Calculated properties

| crystal | space group | system | theory | remark | result | measured |
|---|---|---|---|---|---|---|
| cubic CsPbF3 | Pm-3m, No. 221 | -2% biaxial strain parallel to (001) | WC | without LO-TO splitting | highest zone-center phonon frequency 266 cm⁻¹ | - |
| MnZrSiO5 | P-1, No. 2 | - | PBE+U | - | lattice constant a 5.533 Å; lattice constant b 5.735 Å; lattice constant c 7.684 Å | - |
| ZnGe2HfO5 | P3m1, No. 156 | - | rVV10 | doubtful: the gap is so narrow that the bands may be inverted | hole mass (harmonic mean over directions) 0.709 m_e | - |
| ordered Ga0.5Al1.5O3 | R32, No. 155 | - | PW91 | doubtful: it includes the strain energy of another functional's geometry | formation energy -2.72 eV per atom | - |
| BiSb | Fm-3m, No. 225 | - | PBE+D3(BJ) | doubtful | density of states within about 0.2 eV of the Fermi level 0.191 states/eV per atom | - |
| Sn7ZnO8 | Cm | -2% uniaxial strain along [100] | rev-vdW-DF2 | - | energy relative to the unstrained cell 0.638 meV/atom; uniaxial stress, positive in tension -0.399 GPa | - |
| Rb | Im-3m, No. 229 | - | DFT (PBEsol) | - | density 1.650 g/cm³; mean distance to the nearest neighbour 4.817 Å; lattice constant a 5.562 Å; mean distance from the Rb site to its 8 nearest neighbours 4.817 Å | density = 1.52 g/cm³ (bcc), a = 5.703 Å (A2, 293 K) |
| pyrite-type GeO2 | - | at 8 GPa | PET-OMat-S (machine-learned potential) | - | volume 8.7 Å³ per atom | GeO2 (P42/mnm) at ambient pressure: volume = 9.20 Å³/atom (diffraction) |
| In2Al3NP4 | Cm, No. 8 | - | DFT (PBEsol) | - | mean electron effective mass 0.16 electron masses | - |
| face-centered cubic Ti | - | - | CHGNet 0.3.0 (machine-learned potential) | - | shear modulus (Hill average) 6.06 GPa; Young's modulus (Hill average) 17.76 GPa; energy relative to the hcp structure -1.16 meV/atom; Poisson's ratio (Hill average) 0.465; longitudinal speed of sound in a polycrystal 4.485 km/s; transverse speed of sound in a polycrystal 1.153 km/s | Ti (P63/mmc): shear modulus = 44.7 GPa (298 K, ultrasonic sound velocities), Young's modulus = 120 GPa (polycrystal, 99.4 wt.% purity), longitudinal speed of sound = 6100 m/s (298 K), transverse speed of sound = 3125 m/s (298 K); Ti (hcp, P63/mmc): Poisson's ratio = 0.34 |
| AsSbSTe2 | - | 2D sheet | LAK | - | mean electron effective mass 0.11 electron masses | - |
| Cd2AsBr | P3m1 | - | PET-OMat-S+D3(BJ) (machine-learned potential) | - | formation energy -0.33 eV per atom | - |
| GeSn2N4 | Pm | - | DFT (PBE) | - | mean distance from the Sn site to its 4 nearest neighbours 2.056 Å | - |
| CsBrF | I4/mmm, No. 139 | +1.5% biaxial strain parallel to (001) | DFT (PBEsol) | - | strain normal to the (001) plane -0.673 % | - |
| Al2ScN3 | P3m1, No. 156 | - | HSE03 | - | calculated smallest direct gap 4.038 eV | - |
| RuCo3 | P-6m2, No. 187 | - | MACE-MPA-0 (machine-learned potential) | - | formation energy 0.12 eV per atom | - |
| Zn4SSeTe2 | P-42m, No. 111 | - | DFT (PBEsol) | - | formation energy -0.53 eV per atom | - |
| Al3B3N4As2 | P3m1, No. 156 | - | rVV10 | - | density of states within about 0.4 eV of the Fermi level 0.128 states/eV per atom | - |
| SnMgO2 | P4mm | at 4 GPa | PBE0@PBE | - | calculated smallest direct gap 3.422 eV | - |
| hexagonal diamond Si | - | ε_biax = +3.6% in the (0001) plane, all other strains zero | GW (G0W0@LDA) | - | calculated smallest direct gap 1.022 eV | unstrained Si (diamond, Fd-3m): smallest direct gap = 3.4 eV (approximate) |
| InS | P-6m2 | - | PBE+D3(BJ) | - | volume 26.2 Å³ per atom | InS (Pnnm): volume = 23.29 Å³/atom (diffraction) |
| Bi2CoFeO6 | R3, No. 146 | - | MACE-MPA-0 (machine-learned potential) | - | volume 13.0 Å³ per atom | - |
| InGaSe2 | - | sheet | DFT-LDA | without LO-TO splitting | highest zone-center phonon frequency 279 cm⁻¹ | - |
| L12 AuCu3 | Pm-3m, No. 221 | +3% strain along [001], no Poisson relaxation | DFT (PBEsol) | - | calculated band gap 0.00 eV | unstrained AuCu3 (Pm-3m): band gap = 0 eV (a metal, no gap) |